Computed values

Calculations on Sn3Ge2SiN8 (Pm) (+0.75% uniaxial strain along [100]) with DFT-PBE yield a strain energy of 0.285 meV atom⁻¹ and a uniaxial stress (tension positive) of 0.977 GPa.
With DFT-PBE, we obtain for Mg2Ag3In3 (P-6m2) a cell volume per atom of 21.0 Å³/atom.
Calculations on CdZn4S5 (I-4m2) (on the lattice of CdZn4Se5) with DFT-HSE06 yield a theoretical E_g (direct) of 2.262 eV. As measured, CdZn4S5 (alloy, F-43m) has a band gap of 3.25 eV (film, 190 nm, optical absorption).
With DFT-PBEsol, we obtain for monoclinic Ti4CN3 (C2/m, #12) a cell volume per atom of 9.4 Å³/atom.
Calculations on orthorhombic VSi (Pnma, #62) with DFT-PBE yield a cell volume per atom of 13.3 Å³/atom.
With DFT-PBEsol, we obtain for beta-titanium an electronic DOS in a window of about ±0.2 eV centered on the Fermi energy of 2.163 states/eV per atom and an average Fermi velocity of 3.080 10⁵ m/s.
With PBE+D3(BJ), we obtain for orthorhombic Sn2GeSiN4 (Pmc21, #26) a m_e* of 0.28 m0.
With DFT (LDA), we obtain for lonsdaleite silicon ((10-10) in-plane biaxial strain of -1%) (remark: without LO-TO splitting) a highest optical phonon frequency at Γ of 524 cm-1. In experiments on unstrained Si (4-layer polytype, P63/mmc), the highest zone-centre phonon is 516 cm⁻¹ (powder, Raman at room temperature).